With PBE+D4, we obtain for Al2 As1 B2 N3 [R3m] (at 1 GPa) a V/N of 10 Å³ per atom. With PBE, we obtain for Ag5 In3 O4 [C2/m] a D_calc of 6.428 g/cc, an average nearest-neighbour interatomic distance of 2.155 Å, a unit-cell parameter a of 11.46 Å, a unit-cell parameter b of 6.397 Å, a lattice parameter c of 8.066 Å and an angle between the a and c axes of the conventional cell of 124.1 °. With rev-vdW-DF2, we obtain for niobium oxide trichloride [P-42₁m] (+3.6% uniaxial strain along [100]) a calculated band gap Eg of 2.7 eV. Calculations on N1 P1 Sc2 [P4/mmm] with PBE yield a D_calc of 3.653 g/cc, an average nearest-neighbour interatomic distance of 2.477 Å, a unit-cell parameter a of 3.503 Å, a lattice parameter c of 4.998 Å and an average distance from the Sc site to its 6 nearest neighbors of 2.484 Å. With HSE06, we obtain for stannous selenide [Fm-3m] (on the lattice of GeSe) a calculated band gap Eg of 0.0 eV. Experiment gives unstrained SnSe (orthorhombic alpha-SnSe, Pnma) a band gap of 0.96 eV (single crystal, 300 K). With SevenNet-0 (machine-learned potential), we obtain for cubic strontium titanium trioxide a formation energy from the elements of -3.2 eV/atom. In the lab, SrTiO3 (Pm-3m) shows a formation enthalpy of -400.9 kcal/mol, or -3.477 eV/atom (298 K). Calculations on NiAs-type IrSn with PBE yield an electronic density of states near the Fermi level (within about 0.2 eV) of 0.406 states/eV per atom and an average band velocity magnitude at EF of 7.536 10⁵ m/s. Calculations on In4AlGa3N7P [Pm] (+4.5% biaxial strain in the (001) plane) with GFN1-xTB (tight binding) yield a strain energy of 22.87 meV atom⁻¹ and an average in-plane stress (tensile positive) of 4.965 GPa. With r2SCAN, we obtain for Bi1 Nb6 Sb1 [Pm-3] (+4.5% shear strain between [001] and [110]) an average nearest-neighbour interatomic distance of 2.705 Å, a shortest Nb–X distance (X in the first shell) of 2.622 Å and a longest Nb–neighbour distance in the first coordination sphere of 3.354 Å. Calculations on O6 Pb1 Sc2 Sr1 [R32] with GW (G₀W₀@PBE) yield a calculated minimum direct energy gap of 0.882 eV. With SevenNet-0 (machine-learned potential), we obtain for delafossite YCuO₂ [R-3m] (remark: without LO-TO splitting) a highest phonon wavenumber at q = 0 (without LO–TO splitting) of 689 cm⁻¹. Calculations on Mg2 Se3 Te1 Zn2 [P3m1] with PBE (remark: without LO-TO splitting) yield a highest phonon wavenumber at q = 0 (without LO–TO splitting) of 317 cm⁻¹.